How well do first-principles methods describe Mg2Au (Pnma)?

Volume
- calculated, r²SCAN: 18.99 Å³/atom
- calculated, the learned potential PET-MAD, at its own relaxed structure and not DFT's: 18.98 Å³/atom
- calculated, GGA-PBE: 19.47 Å³/atom
- expt.: 19.01 Å³/atom (diffraction)